DFT results

Compound & Symmetry & Case & Functional & Remark & Result & experiment \\
\hline
W4S3Se5 & Pm, No. 6 & (001) biaxial strain, ε = +0.8% & r²SCAN+D3(BJ) & - & mean atomic volume 20 Å3/atom & - \\
As4SeS & P-3m1, No. 164 & - & hybrid DFT (HSE06) & - & electronic density of states near the Fermi level (within about 0.4 eV) 0.335 states/eV per atom & - \\
MgB4 & Pnma, No. 62 & - & DFT (PBEsol) & - & calculated direct band gap 0.756 eV & - \\
Rh4Zn3As & I4/mmm, No. 139 & in the Rh4Zn3Sb lattice & DFT (r2SCAN) & - & electronic density of states near the Fermi level (within about 0.2 eV) 0.269 states/eV per atom & - \\
ZrNBr & R-3m & - & rev-vdW-DF2 & - & bulk modulus B_0 51 GPa & - \\
Mn4C & Pm-3m, No. 221 & - & r²SCAN+rVV10 & - & ΔH_f 0.0 eV/atom & - \\
Al4P3Bi & I-42m & on the lattice of Ga4P3Bi & GFN1-xTB (tight binding) & - & single-crystal elastic constant C44 31.78 GPa; Poisson's ratio (Voigt–Reuss–Hill average) 0.273; polycrystalline P-wave velocity 4.924 km s⁻¹; polycrystalline shear wave velocity 2.753 km s⁻¹; elastic Debye temperature θ_D 309.1 K & - \\
Li2ReBr6 & P-31m & - & DFT (LDA) & not the ground state & mean atomic volume 23 Å3/atom & - \\
C2N2S3 & Pnma, No. 62 & at a pressure of 4 GPa & HSE12s & - & electron effective mass 0.73 m₀ & - \\
Y7LuC3N & R3m & at 1.5 GPa & BEEF-vdW & - & mean atomic volume 22 Å3/atom & - \\
ZnInGeAs3 & Cm, No. 8 & (001) biaxial strain, ε = -3% & optB88-vdW & - & calculated energy gap 0.0 eV & - \\
K2MnS2 & Ibam, No. 72 & [100] axis strained uniaxially by +1.5% & LAK & - & largest on-site spin moment 4.367 μ_B & unstrained K2MnS2 (orthorhombic K2MnS2 type, Ibam): ordered moment 2.279 μB (single crystal, for Mn, 4 K, single-crystal neutron diffraction) \\
CaAg2Si2 & I4/mmm, No. 139 & (100) biaxial strain, ε = -2.4% & hybrid DFT (HSE06) & - & calculated energy gap 0.0 eV & - \\
AgHgSI & Pmma, No. 51 & (001) biaxial strain, ε = +1.6% & LMBJ & - & electron effective mass 0.37 m₀ & - \\
Ru4FeAl3 & P4/mmm, No. 123 & [001] axis strained uniaxially by -0.75% & PET-OMat-S (machine-learned potential) & - & mean atomic volume 13 Å3/atom & - \\
WTe2 & P-6m2, No. 187 & (0001) biaxial strain, ε = -1% & DFT (r2SCAN) & - & calculated energy gap 1.1 eV & WTe2 (1T' monolayer, Pmn21): band gap 0.06 eV (monolayer, film, doped, ARPES) \\